RuCoSi2 (P21), (001) surface, 9.1 Å film by DFT-LDA -> work function 4.7 eV
WGeSi, slab model of the (110) surface, ~9 Å thick, outermost Ge replaced by Ta by DFT-LDA -> work function 5.0 eV
Li2PtSb(110) surface (F-43m), slab thickness = 9.0 Å by r2SCAN meta-GGA -> work function 4.1 eV
AuAlGa(110) surface (F-43m), slab thickness = 6.4 Å by r²SCAN+D3(BJ) -> work function 4.6 eV
pyrite-type NiS2 (Pa-3), (001) surface, 11.0 Å film by r2SCAN meta-GGA -> work function 5.0 eV
RuNiSi2(100) surface (Pmn2_1), slab thickness = 6.0 Å by r²SCAN+rVV10 -> work function 4.8 eV
In2GaAl3As6 (C2/m), (100) surface, 20.4 Å film by vdW-DF -> work function 4.3 eV
ZrTi2SnTe8 (P2/m), nanosheet, N = 3 layers by PBE+D3(BJ) -> work function 5.0 eV
Ta3CrTe8, sheet by PW91 (remark: not the ground state) -> work function 4.7 eV
Mo4SSeTe6, neutral vacancy on the Mo sublattice (next to 2 Mo, 1 S and 5 Te) in a sheet, 24 atoms/cell by DFT (PBEsol) -> work function 4.8 eV
TiSe, slab model of the (001) surface, thickness t ≈ 9 Å by DFT-LDA -> work function 4.3 eV
TaSnS2Se2 (Pm), nanosheet, 1 monolayer by DFT (PBEsol) (remark: doubtful) -> work function 5.5 eV
Sc2O3, slab model of the (0001) surface, ~7 Å thick, outermost O replaced by S by DFT (PBEsol) -> work function 5.6 eV
HfSnTeSSe2, sheet by r2SCAN meta-GGA (remark: doubtful) -> work function 5.7 eV
LaYTe6, neutral vacancy on the Te sublattice (next to 2 La and 4 Te) in a sheet, 32 atoms/cell by AM05 (remark: doubtful) -> work function 5.0 eV
RuCoGeSi(100) surface (P2_1), slab thickness = 9.3 Å by DFT (PBEsol) -> work function 4.5 eV
TiSi2, slab model of the (001) surface, ~11 Å thick, outermost Ti replaced by Hf by SCAN -> work function 3.6 eV
GaSn, slab model of the (100) surface, thickness t ≈ 11 Å by r2SCAN meta-GGA -> work function 4.2 eV
MoCo2B4, slab model of the (001) surface, thickness t ≈ 12 Å by WC -> work function 5.1 eV
RuCoNi(010) surface (P2_1/m), slab thickness = 3.8 Å by vdW-DF -> work function 4.1 eV
CaCo2As2(101) surface (I4/mmm), slab thickness = 7.5 Å by DFT-LDA -> work function 4.7 eV
Mn2ZnAl (P4/mmm), (110) surface, 3.8 Å film by DFT (PBEsol) -> work function 4.5 eV
TaS2 (R-3m), nanosheet, 1 monolayer by DFT (PBE) -> work function 5.1 eV; vs experiment: TaS2 (P63/mmc): work function = 5.6 eV
fluorite-type PtAl2 (Fm-3m), (111) surface, 6.8 Å film by DFT (PBE) -> work function 4.1 eV
TiAg(100) surface (P4/nmm), slab thickness = 4.3 Å by DFT (PBE) -> work function 3.9 eV
TiN(110) surface, slab thickness = 7.5 Å by DFT-LDA -> work function 3.4 eV; vs experiment: TiN (Fm-3m): work function = 3.75 eV
VCoCu(100) surface (I4mm), slab thickness = 6.0 Å by DFT (PBE) -> work function 4.3 eV
Rh(111) surface, slab thickness = 6.6 Å by DFT (PBE) -> work function 5.1 eV; vs experiment: work function = 5.6 eV ((111) face)
trigonal Te(0001) surface (P3_121), slab thickness = 9.9 Å by HSE06 hybrid DFT -> work function 4.5 eV; vs experiment: Te (A8, P3121): work function = 4.76 eV (photoelectric)
Heusler MnCo2Si (Fm-3m), (110) surface, 3.9 Å film by r²SCAN+rVV10 (remark: doubtful) -> work function 4.6 eV
RuIr, slab model of the (0001) surface, ~9 Å thick ({0001} of the parent hexagonal lattice) by DFT-LDA -> work function 5.8 eV
Ge2SiC (Pmn21), (100) surface, 9.3 Å film by DFT-LDA -> work function 4.5 eV